Calculated properties

crystal & space group & case & functional & result & experiment \\
\hline
CuCd₂GaTe₄ & I4̄ & temperature: 300 & r²SCAN+rVV10 & phonon thermal conductivity along the c axis at 300 K from r2SCAN Boltzmann transport calculations 4.23 W/(m·K) & - \\
Zn₃BeTe₄ & I4̄2m & temperature: 300 & r²SCAN & phonon thermal conductivity along the c axis at 300 K from r2SCAN Boltzmann transport calculations 13.65 W/(m·K) & - \\
Sr₅As₂P₆ & C2/m & temperature: 300 & r²SCAN+rVV10 & phonon thermal conductivity along the c axis at 300 K from r2SCAN Boltzmann transport calculations 3.90 W/(m·K) & - \\
Al4CO4 & Cmc21 & temperature: 300, grain: 55 & r²SCAN & phonon thermal conductivity along the c axis at 300 K from r2SCAN Boltzmann transport calculations 46.28 W/(m·K) & - \\
Mg₂ZnTe₃ & Cmc2₁ & temperature: 300 & r²SCAN & phonon thermal conductivity along the c axis at 300 K from r2SCAN Boltzmann transport calculations 10.61 W/(m·K) & - \\
ScB₃O₆ & Ibam & temperature: 300 & r²SCAN & phonon thermal conductivity along the c axis at 300 K from r2SCAN Boltzmann transport calculations 9.55 W/(m·K) & - \\
Bi₂SnTe₄ & R3̄m & - & r²SCAN+rVV10 & phonon thermal conductivity along the c axis at 300 K from r2SCAN Boltzmann transport calculations 0.59 W/(m·K); mean free path above which phonons carry half of the heat at 300 K (Boltzmann transport, r²SCAN) 14.1 nm; isotope-pure κph at T = 300 K, averaged over directions (BTE, r2SCAN) 1.17 W/(m·K); four-phonon scattering rate of heat-carrying phonons normalized to their total rate at 300 K (Boltzmann equation, r2SCAN functional) 10.0 % & - \\
Zn₂SnSiN₄ & Pc & temperature: 300 & r²SCAN & phonon thermal conductivity along the c axis at 300 K from r2SCAN Boltzmann transport calculations 38.03 W/(m·K) & - \\
Cd₂BeTe₃ & Cmc2₁ & temperature: 300 & r²SCAN & phonon thermal conductivity along the c axis at 300 K from r2SCAN Boltzmann transport calculations 4.84 W/(m·K) & - \\
MgTeO4 & P21/c & temperature: 300 & r²SCAN & phonon thermal conductivity along the c axis at 300 K from r2SCAN Boltzmann transport calculations 24.73 W/(m·K); lattice thermal conductivity enhancement on isotopic purification at 300 K (r2SCAN) 2.71 % & - \\
Mg₂NbN₃ & P2₁/c & temperature: 300 & r²SCAN & phonon thermal conductivity along the c axis at 300 K from r2SCAN Boltzmann transport calculations 6.89 W/(m·K) & - \\
AgZnGaTe₃ & I4̄2d & temperature: 300 & r²SCAN+rVV10 & phonon thermal conductivity along the c axis at 300 K from r2SCAN Boltzmann transport calculations 2.07 W/(m·K) & - \\
TiSi₂O₆ & C2 & temperature: 300 & r²SCAN & phonon thermal conductivity along the c axis at 300 K from r2SCAN Boltzmann transport calculations 3.49 W/(m·K) & - \\
ZnAlAsSe & Cc & temperature: 300 & r²SCAN+rVV10 & phonon thermal conductivity along the c axis at 300 K from r2SCAN Boltzmann transport calculations 12.51 W/(m·K); κL enhancement of the isotopically pure crystal over natural abundance at 300 K in r2SCAN with van der Waals interactions 1.67 % & - \\
orthorhombic magnesium silicon nitride & - & temperature: 300 & r²SCAN & phonon thermal conductivity along the c axis at 300 K from r2SCAN Boltzmann transport calculations 58.83 W/(m·K) & thermal conductivity 23 W/(m K) (polycrystal, 300 K) \\
AgCdGaTe₃ & I4̄2d & temperature: 300, grain: 20 & r²SCAN+rVV10 & phonon thermal conductivity along the c axis at 300 K from r2SCAN Boltzmann transport calculations 1.41 W/(m·K) & - \\